Calculated properties

With r2SCAN+U, we obtain for Cs2RbCuF6 (space group #225) a theoretical electronic band gap of 2.7 eV.

Calculations on Sc2Ni12Ge7 (space group #174) with r²SCAN yield a mean E_vac for a set of vacancies of 1.04 eV.

Calculations on Sm3Ru4Ge13 (space group #223) (compare: mixture) with GGA-PBEsol (remark: 4f levels left out) yield a V_0 (PBEsol) of 18.11 Å³ per atom and an E_f (PBEsol) of -0.492 eV per atom. Experiment gives it a volume of 18.32 Å³/atom (diffraction).

With r²SCAN, we obtain for Ti4Pt2C3 (space group #164) a ΔE_f of -0.9 eV per atom.

Calculations on Y2CI2 (space group #165) with rev-vdW-DF2 yield a net magnetic moment μ of 0.0 μ_B/atom.

Calculations on LiWIn26P26 (space group #216) with HSE yield a theoretical electronic band gap of 0.6 eV.

Calculations on Hf5Ti2Sn2N6 (space group #187) with r²SCAN yield a G of 107 GPa and a modulus of elasticity of 269 GPa.

With r²SCAN, we obtain for LaSi2 (lanthanum disilicide) (space group #191) (elements: metals) an E_form of the lowest-energy stoichiometric antisite pair of 5.08 eV.

With r2SCAN+rVV10, we obtain for RhPd3ZnIn3 (space group #227) a density ρ of 10.67 g/cc, a cohesive energy of 4.14 eV per atom and a total density of states (TDOS) at E_F of 0.403 per eV per atom.

With r²SCAN, we obtain for tetragonal TiIr a net magnetic moment μ of 0.0 μ_B/atom.

Calculations on Sr2PtGe3 (space group #25) with r2SCAN with the RPA's correction yield a mean formation energy of a set of vacancies (RPA-corrected) of 1.38 eV.

With r²SCAN, we obtain for Li3Cu2Al5S10 (space group #122) a net magnetic moment μ of 0.0 μ_B/atom.

With HSE, we obtain for K4OS (space group #52) an atomic volume of 30 Å³ per atom.

Calculations on In24GeBi22Te (space group #99) with r2SCAN+rVV10 yield a density ρ of 8.63 g/cc, a formation energy with respect to competing phases of 30 meV/atom, a cohesive energy of 2.65 eV per atom and a total density of states (TDOS) at E_F of 0.24 per eV per atom.

With r²SCAN, we obtain for ZrNbCu2GeSi (space group #107) a ΔE_f of -0.6 eV per atom.

With r²SCAN, we obtain for Ca11LaPd11ScF72 (space group P1) a ΔE_f of -2.7 eV per atom.